Computed values

TlAlSe2 [I4/mcm] | GGA-PBEsol | calculated density: 6.419 g/cm^3 | mean nearest-neighbour distance: 2.609 Å | unit-cell parameter a: 7.981 Å | lattice parameter c: 6.324 Å | average bond length from Al to its 4 closest atoms: 2.424 Å [expt.: a = 8.131, c = 6.325 Å]